Within DFT (LDA), C$_8$H$_6$CrO$_4$ [P$\bar{1}$, no. 2] is found to have a calculated band gap of 2.85 eV. MgZnSc$_4$Se$_8$ [F$\bar{4}$3m, no. 216] (+0.5% biaxial strain in the (001) plane) was studied in DFT (PBEsol), where its volume per atom equals 23.8 Å^3/atom. Fe2Mn3Pt [P-3m1] (-3.6% biaxial strain in the (0001) plane) was studied in revTPSS, where its electronic density of states near the Fermi level (within about 0.2 eV) equals 0.701 states/eV per atom, its spin polarization near the Fermi level equals 75.02 % and its largest on-site spin moment equals 2.717 μ_B. Within rVV10, C$_9$H$_9$ClO$_3$ [P2$_1$, no. 4] (at 2 GPa) (remark: without LO-TO splitting) is found to have a maximum zone-center phonon frequency (no LO-TO splitting) of 3170 cm^-1. Mo$_3$VS$_3$Se$_5$ [P3m1, no. 156] was studied in rev-vdW-DF2, where its total magnetic moment per atom equals 0.06 Bohr magnetons per atom. Ca$_2$PtO$_4$ [Cmmm, no. 65] (at 6 GPa) was studied in DFT (PBEsol), where its calculated band gap equals 1.27 eV. Mg4CdHgSn2Se8 [Pm] (on the lattice of Mg4CdHgZn2Se8) was studied in DFT (r2SCAN), where its avg. NN distance r$_{NN}$ equals 2.575 Å and its mean distance between the tin site and the 4 closest atoms equals 2.801 Å. Within DFT (r2SCAN), PbHg$_3$S$_2$Se$_2$ [Fmm2, no. 42] is found to have a calculated band gap of 0.98 eV. Pb2Hg2S3Te [Amm2] was studied in HSE12, where its calculated band gap equals 1.26 eV. Sc$_3$Zr$_3$MnSb$_2$ [P$\bar{6}$2m, no. 189] (at 2 GPa) was studied in vdW-DF2 (remark: doubtful: the result may owe much to the strain of another method's geometry), where its total magnetic moment per atom equals 0.00 Bohr magnetons per atom. Ta$_4$Pd [I4/m, no. 87] was studied in MACE-MPA-0 (machine-learned potential), where its Voigt–Reuss–Hill shear modulus equals 51.12 GPa, its modulus of elasticity (Hill average) equals 142.2 GPa, its c$_{11}$ equals 284.3 GPa, its c$_{12}$ equals 184.3 GPa, its c$_{13}$ equals 196.0 GPa and its c$_{33}$ equals 247.1 GPa. AgAlHfSe$_4$ [I$\bar{4}$, no. 82] was studied in SCAN (remark: doubtful: it includes the strain energy of another functional's geometry), where its ΔE$_f$ equals -0.89 eV per atom. Within DFT (PBEsol), Ga$_5$AlP$_4$Sb$_2$ [P3m1, no. 156] is found to have a volume per atom of 22.8 Å^3/atom. Ba$_2$Bi$_2$O$_5$ [Ima2, no. 46] (-4.5% biaxial strain in the (001) plane, other dimensions held) was studied in DFT (PBEsol), where its E(ε) − E(0) equals 45.63 meV atom⁻¹ and its mean in-plane normal stress in the tension-positive convention equals -9.199 GPa. Pb2CSn [Ama2] (+1.5% biaxial strain in the (001) plane, other dimensions held) was studied in WC, where its electronic density of states near the Fermi level (within about 0.2 eV) equals 0.333 states/eV per atom. Within OFR2, Fe$_2$ZnSn$_4$ [R$\bar{3}$m, no. 166] (remark: not the ground state; doubtful: it includes the strain energy of another functional's geometry) is found to have a ΔE$_f$ of 0.11 eV per atom. Within DFT (LDA), BaYAg$_4$ [F$\bar{4}$3m, no. 216] (remark: doubtful: it includes the strain energy of another functional's geometry) is found to have a ΔE$_f$ of -0.08 eV per atom. Ba3SrMg4 [P4/mmm] (+3% uniaxial strain along [001]) was studied in DFT (PBEsol), where its electronic density of states near the Fermi level (within about 0.2 eV) equals 0.859 states/eV per atom and its uniaxial stress σ (positive in tension) equals 0.154 GPa. Within GAM, Ni$_2$W$_2$Si$_3$Ge [P4mm, no. 99] is found to have a volume per atom of 12.5 Å^3/atom. Within hybrid DFT (HSE06), In5GaP4Sb2 [Pmm2] (+1.6% biaxial strain in the (010) plane) is found to have a calculated band gap of 0.30 eV. Within HSE06+D3, HfSe$_3$ [P2$_1$/m, no. 11] (-1.5% uniaxial strain along [010]) is found to have a calculated band gap of 0.88 eV. As measured, unstrained HfSe3 (P21/m) has a band gap of 1.02 eV. Ga3Sc2In2N7 [I4/mmm] was studied in DFT (PBEsol), where its hole eff. mass (directional harmonic avg.) equals 0.460 m0. Within GFN1-xTB (tight binding), InAl$_5$P$_6$ [C222, no. 21] (-1.5% biaxial strain in the (001) plane) is found to have a volume per atom of 22.0 Å^3/atom. Within DFT (LDA), OsCo$_5$Ga$_6$ [Immm, no. 71] (remark: doubtful: it includes the strain energy of another functional's geometry) is found to have a ΔE$_f$ of -0.27 eV per atom.